Calculations on V2AlO4 (I41/amd, tetragonal) with hybrid DFT (HSE06) yield a maximum local spin moment of 1.834 μ_B.
Calculations on a neutral O monovacancy in NaVO2 (C2/m, monoclinic) (under +1.5% of biaxial strain in the (001) plane ({0001} on the underlying hexagonal axes), 36-atom cell) with DFT (PBEsol) (remark: not the ground state) yield a maximum local spin moment of 1.514 μ_B.
With DFT (PBEsol), we obtain for a neutral O self-interstitial in Pb2TiSnO6 (I4mm, tetragonal) (30-atom cell) (remark: doubtful) a maximum local spin moment of 1.120 μ_B.
Experimentally, MnS (α, Fm-3m) has an ordered moment of 5 μB (for Mn, 4.2 K). With DFT (r2SCAN), we obtain for manganese sulfide (R-3m, rhombohedral) a maximum local spin moment of 4.166 μ_B.
Calculations on the (001) face of europium telluride (Fm-3m, cubic) (6.4 Å film) with revPBE yield a maximum local spin moment of 7.053 μ_B.
With DFT (r2SCAN), we obtain for a neutral Si monovacancy in stishovite (silica) (P42/mnm, tetragonal) (48-atom cell) a maximum local spin moment of 0.407 μ_B.
With PBE+U, we obtain for KRb3Ni2O4 (Amm2, orthorhombic) a maximum local spin moment of 1.524 μ_B.
Measurements on Sr2FeO4 (I4/mmm) find an ordered moment of 3.5 μB (for Fe, the largest in a cycloid that falls to 1.9 μB, at 1.8 K, by neutron diffraction, on a powder). Calculations on K2NiF4-type Sr2FeO4 with DFT (PBE) yield a maximum local spin moment of 2.753 μ_B.
Calculations on a 2D sheet of brucite-type H2FeO2 (3 layers) with LDA+U yield a maximum local spin moment of 3.587 μ_B.
Calculations on the (0001) face of ilmenite-type nickel titanate (9.0 Å film) with DFT (PBEsol) yield a maximum local spin moment of 1.447 μ_B.
Calculations on the (100) face of VNbO4 (Imm2, orthorhombic) (3.9 Å film) with DFT (PBEsol) yield a maximum local spin moment of 1.105 μ_B, a near-Fermi-level density of states (DOS, window half-width ≈ 0.2 eV) of 0.221 states/eV per atom and a spin polarization near EF of 95.83 %.
When CaMn2O4 (orthorhombic, Pbcm) is measured, the ordered moment is 3.6 μB (for Mn, 4.2 K). With WC, we obtain for CaMn2O4 (Fddd) a maximum local spin moment of 3.549 μ_B.
With LDA+U, we obtain for a 2D sheet of pyrochroite H2MnO2 (2 layers) (remark: not the ground state) a maximum local spin moment of 4.642 μ_B.
Calculations on the (11-20) face of CdMnTe2 (P-3m1, trigonal) (4.2 Å film) with DFT (PBE) yield a maximum local spin moment of 4.283 μ_B.
With PBEsol+U, we obtain for a 2D sheet of chromium(III) oxychloride (Pmmn, orthorhombic) (1 layer) a maximum local spin moment of 3.011 μ_B.
Calculations on a Te dopant on a Cl site in CsRbCl2 (P4/mmm, tetragonal) (1 in 16) with DFT (PBEsol) (remark: doubtful) yield a maximum local spin moment of 0.421 μ_B.
Calculations on a 2D sheet of iron oxychloride (Pmmn, orthorhombic) (3 layers) with DFT (r2SCAN) (remark: not the ground state) yield a maximum local spin moment of 3.816 μ_B.
With DFT (PBE), we obtain for schafarzikite-type NiSb2O4 (remark: not the ground state) a maximum local spin moment of 1.567 μ_B.
Calculations on Li2CrF6 (P42/mnm, tetragonal) with WC yield a maximum local spin moment of 1.846 μ_B.
With LAK, we obtain for Ag substituting for Sr in SrCu2O2 (Fddd) (1 in 6) a maximum local spin moment of 0.126 μ_B.
With HSE03, we obtain for a (110) thin film of CuZnO2 (about 8 Å thick ({110} on the underlying tetragonal axes), with Pb for the outermost Cu) a maximum local spin moment of 0.619 μ_B.
Calculations on CuCrSe2 (R3m) with DFT (r2SCAN) yield a maximum local spin moment of 3.131 μ_B.
With PBE+U, we obtain for a Hg dopant on a Ga site in Li3SrGaTe4 (P-43m, cubic) (1 in 4) a maximum local spin moment of 0.058 μ_B.
Calculations on a neutral Ga monovacancy (next to 1 S and 3 Te) in Ga2Te2S (Cc, monoclinic) (40-atom cell) with DFT (r2SCAN) yield a maximum local spin moment of 0.149 μ_B.